formula	symmetry	system	experimental value	theory	mean atomic volume [Å³ per atom]
Ag2SiF6	No. 12	-	-	r2SCAN	13.0
BaTaReO3(PO4)2	No. 146	-	-	r2SCAN	13.9
NbAs	I41md	-	volume = 17.39 Å³/atom (diffraction)	r2SCAN	17.6
GaHf2AsS2	No. 115	-	-	r2SCAN	17.3
CaLaAlGeN4	No. 4	-	-	HSE06	13.5
Be3In2Si6O18	No. 192	-	-	r2SCAN	12.7
Zn2InAsSe2	No. 44	-	-	r2SCAN+rVV10	24.4
monoclinic double perovskite Sr2ScNbO6	-	-	-	r2SCAN	13.1
CsBa4Si5	No. 59	-	-	r2SCAN+rVV10	35.8
NiAs2O6	No. 136	-	-	HSE06	9.3
PtCuBe2	No. 225	-	-	MS2	10.4
ScHf4Ir2Cu3Sn2Ge3	C2	-	-	r2SCAN	18.9
Mg3BeGa5	P321	-	-	r2SCAN	17.2
Sn3O2F2	No. 60	-	-	r2SCAN+rVV10	17.3
Cd29In2Se24S8	No. 111	-	-	r2SCAN+rVV10	27.6
Bi15SbO8F32	No. 1	-	-	r2SCAN+rVV10	13.6
KNbTeO6	No. 46	-	-	r2SCAN	15.2
tetragonal Mn2B	I4/mcm	-	volume = 9.29 Å³/atom (diffraction)	r2SCAN	9.2
LaMg2Zn4	I4/mmm	-	-	r2SCAN	19.3
Zr6In2C5	No. 166	no spin	-	r2SCAN	15.4
PdTe3	No. 186	-	-	r2SCAN+rVV10	27.0
CuHf3V8O24	No. 2	-	-	HSE06	13.4
WTeO6	R-3	-	-	r2SCAN+U+rVV10	11.8
cubic Zr2C	-	-	-	r2SCAN	17.5